DFT results

rock-salt yttrium(III) nitride [Fm-3m], -1.5% uniaxial deformation along [110] by DFT (PBE) -> E_strained − E_unstrained 3.337 meV atom⁻¹, σ_uniaxial (tensile > 0) -4.589 GPa
Ta2Nb4C3 [C2/m], C2/m configuration, 50% heteroatomic pairs by DFT (PBE) -> density of states within about 0.2 eV of the Fermi energy 0.357 states/eV per atom
GeZn3O4 [P4/mmm] by hybrid DFT (HSE06) -> computed E_gap 0.0 eV
ZnAl2HfO6 [P-3m1] by MACE-MPA-0+D3(BJ) (machine-learned potential) -> elastic constant C44 53.22 GPa, Poisson's ratio (Hill) 0.269
tin(IV) oxide [P6222] by PBE0@PBE -> computed E_gap 4.2 eV; vs lab value: SnO2 (P42/mnm): band gap 3.3 eV (powder, diffuse-reflectance absorption edge)
praseodymium(III) nitride [Fm-3m] by LDA+SOC -> net magnetization 0.9 μB/atom
Ga12P6BiSb4As [Cm] by DFT (PBEsol) -> volume 24 A^3/atom
2H-carborundum [P63mc], pressure: 15 GPa by GLLB-SC -> computed E_gap 3.7 eV; vs lab value: SiC (2H, P63mc) at ambient pressure: band gap 3.3 eV (298 K, indirect, approximate)